DFT results

Task: estimate the r²SCAN result for RbSrCaO6I (R3) (at 2.5 GPa).
Answer: cell length a 6.158 angstrom, lattice parameter c 14.22 angstrom, ρ 4.653 g/cc, ⟨dNN⟩ 2.059 angstrom, shortest I–neighbor distance in the first coordination shell 1.874 angstrom and maximum distance from I to its first-shell neighbors 1.884 angstrom

Q: What does GGA-PBEsol give for BaZnF5 (C2/c)?
A: The ρ is 4.043 g/cc, the ⟨dNN⟩ is 2.003 angstrom, the cell length a is 9.588 angstrom, the lattice parameter b is 6.840 angstrom, the lattice parameter c is 8.254 angstrom and the conventional unit cell angle β is 115.4 degrees.

When BaSi2 (P6/mmm) is measured, the volume is 26.87 Å³/atom (diffraction).
Q: What does SevenNet-0 (machine-learned potential) give for BaSi2 (P6/mmm)?
A: The volume per atom is 25.7 Å³ per atom.

Q: What does GGA-PBEsol give for CdN2 (P6/mmm)?
A: The wavenumber of the lowest-lying optical phonon at the Brillouin zone centre (negative if imaginary) is 43.41 1/cm.

Q: What does HSE give for PtCuAgZn (P4mm)?
A: The C13 is 118.0 GPa, the C33 is 136.1 GPa, the C44 is 76.39 GPa, the Hill-averaged Poisson ratio is 0.343, the polycrystalline longitudinal elastic wave velocity vl is 3.925 km/s and the S-wave velocity of the polycrystalline material is 1.917 km/s.

Task: estimate the GGA-PBEsol result for CsLi2SeCl (I4mm).
Answer: theoretical energy gap 3.16 eV

Task: estimate the vdW-DF2 result for HfMoS2Te2 (P-6m2) (remark: without LO-TO splitting).
Answer: ω_max(Γ) 351 1/cm

Task: estimate the rVV10 result for TiPt2S2Se4 (C2/m).
Answer: theoretical energy gap 0.17 eV

Task: estimate the GGA-PBEsol result for W3IrPt2 (P4/mmm).
Answer: C44 215.2 GPa, intraband plasma frequency ωp (isotropic average) 5.599 eV, ab-plane unscreened plasma frequency 6.298 eV, intraband plasma frequency ωp (E ∥ c) 3.835 eV, ρ × λ (directional average) 9.224 10⁻¹⁶ Ω m² and (ρλ)_ab 7.471 10⁻¹⁶ Ω m²

When BaO (Fm-3m) is measured, the thermal conductivity is 3 W/(m K) (300 K, experimental value quoted from Landolt-Börnstein) and the thermal conductivity is 3 W/(m K) (ceramic, 298 K).
Task: estimate the PET-OMAD-S+D3(BJ) (machine-learned potential) result for BaO (P6_3/mmc).
Answer: wavenumber of the lowest-lying optical phonon at the Brillouin zone centre (negative if imaginary) 68.64 1/cm, orientation-averaged phonon thermal conductivity at room temperature 5.891 W/(m K), basal-plane (⊥ c) lattice thermal conductivity at room temperature 5.389 W/(m K), κL along the c axis at room temperature 6.893 W/(m K) and κl,avg (300 K, no isotope scattering) 5.905 W/(m K)

Q: What does HSE give for Mg3Sc2Fe (P4/mmm)?
A: The wavenumber of the lowest-lying optical phonon at the Brillouin zone centre (negative if imaginary) is 104.5 1/cm.

Task: estimate the rev-vdW-DF2 result for Lu2BiSbO6 (R3) (remark: doubtful: it includes the strain energy of another functional's geometry).
Answer: formation energy from the elements -2.52 eV/atom

Experiment gives unstrained AgF (rocksalt, Fm-3m) a band gap of 2.8 eV (indirect).
Q: What does HSE give for AgF (I4/mmm) (on the lattice of HgF)?
A: The theoretical energy gap is 1.56 eV.

Q: What does r2SCANh give for KCdF2Br (P4/mmm)?
A: The volume per atom is 21.7 Å³ per atom.

Task: estimate the GGA-PBEsol result for ordered Zn1.5Cd0.5OS (C2) (+1% biaxial strain in the (001) plane) (remark: without LO-TO splitting).
Answer: ω_max(Γ) 456 1/cm

Task: estimate the rigid-ion Morse (force field) result for SnSi2O6 (Ima2).
Answer: volume per atom 14.2 Å³ per atom

Q: What does GGA-PBEsol give for Ti3RuCN3 (P4mm) (remark: without LO-TO splitting)?
A: The ω_max(Γ) is 722 1/cm.

Task: estimate the r²SCAN result for ordered Sn0.2Si0.4Ge0.4 (Cm).
Answer: cell length a 13.49 angstrom, lattice parameter b 4.060 angstrom, lattice parameter c 9.955 angstrom, ρ 4.472 g/cc, ⟨dNN⟩ 2.438 angstrom and conventional unit cell angle β 119.3 degrees

Task: estimate the PBEsol+DMFT result for fluorite-type NiSi2 (+6.75% shear strain between [110] and [001]).
Answer: max. long-lived d moment (PM state) 0.023 Bohr magnetons, largest instantaneous d-shell moment m_inst 0.976 Bohr magnetons and mass enhancement factor 1.062

Q: What does B1WC give for B3PAsSb (Imm2) (at 9 GPa)?
A: The theoretical Eg (direct) is 1.308 eV.

Task: estimate the vdW-DF3-opt1 result for Ti2Co2Cu (Immm).
Answer: theoretical energy gap 0.00 eV

Q: What does PET-OMat-S (machine-learned potential) give for NbCr2C2N (Amm2) (on the lattice of NbW2C2N)?
A: The wavenumber of the lowest-lying optical phonon at the Brillouin zone centre (negative if imaginary) is 158.0 1/cm.

Task: estimate the PET-OMat-S (machine-learned potential) result for ordered MgSe0.25Te0.75 (Pm).
Answer: formation energy from the elements -0.96 eV/atom

Q: What does r²SCAN give for Cs3AsS3 (R3m) (remark: without LO-TO splitting)?
A: The ω_max(Γ) is 364 1/cm.